Calculated properties

RuCu in #187 by DFT-PBEsol (remark: doubtful) => resistivity from phonons at 300 K (in the basal plane) 13.73 μΩ cm, electrons' mean free path at 300 K 3.729 nm
Na2F in P-3m1 by DFT-PBEsol => resistivity from phonons at 300 K (in the basal plane) 4.856 μΩ cm, electrons' mean free path at 300 K 39.14 nm
TiNbN in #156 by DFT (r2SCAN) => resistivity from phonons at 300 K (in the basal plane) 39.60 μΩ cm, resistivity from phonons at 300 K (along c) 25.73 μΩ cm, electron-phonon coupling constant λ 0.243, electrons' mean free path at 300 K 9.435 nm
ZrWN in #156, lattice fixed to that of TiWN by DFT (r2SCAN) => resistivity from phonons at 300 K (in the basal plane) 18.48 μΩ cm, resistivity from phonons at 300 K (along c) 11.15 μΩ cm, electron-phonon coupling constant λ 0.470, electrons' mean free path at 300 K 7.627 nm
TaN in P-62m by DFT (r2SCAN) => resistivity from phonons at 300 K (in the basal plane) 11.04 μΩ cm, resistivity from phonons at 300 K (along c) 11.44 μΩ cm, electron-phonon coupling constant λ 0.115, electrons' mean free path at 300 K 33.78 nm [experimental value: resistivity 128 μΩ cm (ε)]
B2 YZn in #221, under uniaxial strain of +3% in the [001] direction by DFT-PBEsol => resistivity from phonons at 300 K (in the basal plane) 73.38 μΩ cm, resistivity from phonons at 300 K (along c) 50.90 μΩ cm, electron-phonon coupling constant λ 0.747, electrons' mean free path at 300 K 2.038 nm, lowest optical phonon at the zone centre (negative if imaginary) 144.7 cm⁻¹ [experimental value: unstrained YZn (β' (ordered beta-brass type), Pm-3m): resistivity 30 μΩ cm (single crystal, 298 K, approximate value)]
TiAg in P-3m1 by DFT-PBEsol => resistivity from phonons at 300 K (in the basal plane) 81.87 μΩ cm, resistivity from phonons at 300 K (along c) 83.34 μΩ cm, electron-phonon coupling constant λ 0.777, electrons' mean free path at 300 K 2.241 nm
β-cobalt aluminide, -1% (001) biaxial strain by DFT-PBEsol => resistivity from phonons at 300 K (in the basal plane) 3.983 μΩ cm, resistivity from phonons at 300 K (along c) 3.760 μΩ cm, electron-phonon coupling constant λ 0.066, electrons' mean free path at 300 K 62.52 nm [experimental value: unstrained CoAl (Pm-3m): resistivity 14 μΩ cm (295 K); unstrained CoAl (Pm-3m): resistivity 16.6 μΩ cm]
rock-salt zirconium carbide in #225, +1.5% (001) biaxial strain by DFT (r2SCAN) => resistivity from phonons at 300 K (in the basal plane) 21.00 μΩ cm, resistivity from phonons at 300 K (along c) 19.41 μΩ cm, electron-phonon coupling constant λ 0.210, electrons' mean free path at 300 K 18.62 nm [experimental value: unstrained ZrC (cubic (A1), Fm-3m): resistivity 42 μΩ cm; unstrained ZrC (cubic, Fm-3m): resistivity 70 μΩ cm]
cubic zirconium nitride, under biaxial strain of +3.6% in the (001) plane, other dimensions fixed by DFT-PBEsol => resistivity from phonons at 300 K (in the basal plane) 18.55 μΩ cm, resistivity from phonons at 300 K (along c) 13.14 μΩ cm, electron-phonon coupling constant λ 0.869, electrons' mean free path at 300 K 4.392 nm [experimental value: unstrained ZrN (Fm-3m): resistivity 20 μΩ cm (ceramic), electron–phonon coupling constant 0.627 (by McMillan's formula from the critical temperature); unstrained ZrN (NaCl type, Fm-3m): resistivity 13.6 μΩ cm (298 K)]
hexagonal rhenium diboride, under uniaxial strain of +0.5% in the [0001] direction by DFT-PBEsol => resistivity from phonons at 300 K (in the basal plane) 12.30 μΩ cm, resistivity from phonons at 300 K (along c) 2.895 μΩ cm, electron-phonon coupling constant λ 0.223, electrons' mean free path at 300 K 17.74 nm
NbW₂ in #139 by DFT-PBEsol => resistivity from phonons at 300 K (in the basal plane) 3.211 μΩ cm, resistivity from phonons at 300 K (along c) 3.850 μΩ cm, electron-phonon coupling constant λ 0.164, electrons' mean free path at 300 K 28.65 nm
α-NiS in P63/mmc by DFT-PBEsol => resistivity from phonons at 300 K (in the basal plane) 52.36 μΩ cm, resistivity from phonons at 300 K (along c) 28.36 μΩ cm, electron-phonon coupling constant λ 0.768, electrons' mean free path at 300 K 3.080 nm
AlB2-type zirconium diboride by DFT (r2SCAN) => resistivity from phonons at 300 K (in the basal plane) 4.823 μΩ cm, resistivity from phonons at 300 K (along c) 5.899 μΩ cm, electron-phonon coupling constant λ 0.126, electrons' mean free path at 300 K 47.43 nm [experimental value: resistivity 9.2 μΩ cm (298 K)]
palladium, under biaxial strain of +2.25% in the (001) plane, other dimensions fixed by DFT (r2SCAN) => resistivity from phonons at 300 K (in the basal plane) 11.91 μΩ cm, resistivity from phonons at 300 K (along c) 12.22 μΩ cm, electron-phonon coupling constant λ 0.449, electrons' mean free path at 300 K 6.664 nm [experimental value: unstrained Pd (Fm-3m): resistivity 10.7 μΩ cm (293 K), resistivity 10.8 μΩ cm (bulk value)]
fluorite-type AuIn₂, +1.6% (001) biaxial strain by DFT-PBEsol => resistivity from phonons at 300 K (in the basal plane) 7.921 μΩ cm, resistivity from phonons at 300 K (along c) 8.590 μΩ cm, electron-phonon coupling constant λ 0.410, electrons' mean free path at 300 K 14.66 nm [experimental value: unstrained AuIn2 (Fm-3m): resistivity 8 μΩ cm (295 K, quoted from Jan et al.)]
Ti₂AlN MAX phase, P = 15 GPa by DFT-PBEsol => resistivity from phonons at 300 K (in the basal plane) 12.45 μΩ cm, resistivity from phonons at 300 K (along c) 18.05 μΩ cm, electron-phonon coupling constant λ 0.237, electrons' mean free path at 300 K 10.70 nm [experimental value: Ti2AlN (P63/mmc) at ambient pressure: resistivity 25 μΩ cm (300 K, residual resistivity ratio 8.6)]
D022-TiGa₃ in #139, -0.5% (001) biaxial strain by DFT-PBEsol => resistivity from phonons at 300 K (in the basal plane) 10.71 μΩ cm, resistivity from phonons at 300 K (along c) 12.11 μΩ cm, electron-phonon coupling constant λ 0.205, electrons' mean free path at 300 K 13.49 nm
D022 niobium trialuminide by DFT-PBEsol (remark: doubtful) => resistivity from phonons at 300 K (in the basal plane) 22.32 μΩ cm, resistivity from phonons at 300 K (along c) 19.33 μΩ cm, electron-phonon coupling constant λ 0.066, electrons' mean free path at 300 K 43.74 nm
beryllium in #194, P = 2.5 GPa by DFT-PBEsol (remark: doubtful) => resistivity from phonons at 300 K (in the basal plane) 2.953 μΩ cm [experimental value: Be (P63/mmc) at ambient pressure: resistivity 3.21 μΩ cm (in the basal plane, 293 K, critical evaluation of published data)]
hcp lithium metal by DFT (r2SCAN) => resistivity from phonons at 300 K (in the basal plane) 9.261 μΩ cm, resistivity from phonons at 300 K (along c) 8.793 μΩ cm, electron-phonon coupling constant λ 0.363, electrons' mean free path at 300 K 11.68 nm [experimental value: Li (Im-3m): resistivity 9.3 μΩ cm (293 K); Li (bcc, Im-3m): resistivity 9.26 μΩ cm; Li (phase not stated): electron–phonon coupling constant 0.41 (empirical, from tunnelling, Tc and specific heat)]
RhPtNiAl₃ in #99 by DFT-PBEsol (remark: doubtful) => resistivity from phonons at 300 K (in the basal plane) 13.61 μΩ cm, resistivity from phonons at 300 K (along c) 13.37 μΩ cm, electron-phonon coupling constant λ 0.449, electrons' mean free path at 300 K 15.37 nm
MgCu2-type ZrZn₂, under uniaxial strain of -1% in the [001] direction by DFT-PBEsol => resistivity from phonons at 300 K (in the basal plane) 68.82 μΩ cm, resistivity from phonons at 300 K (along c) 69.63 μΩ cm, electrons' mean free path at 300 K 1.737 nm
diyttrium carbide in #166, P = 4.5 GPa by DFT-PBEsol => resistivity from phonons at 300 K (in the basal plane) 40.46 μΩ cm, resistivity from phonons at 300 K (along c) 80.30 μΩ cm, electron-phonon coupling constant λ 0.304, electrons' mean free path at 300 K 3.834 nm [experimental value: Y2C (R-3m) at ambient pressure: resistivity 217 μΩ cm (polycrystal, 300 K), resistivity 446 μΩ cm (293 K)]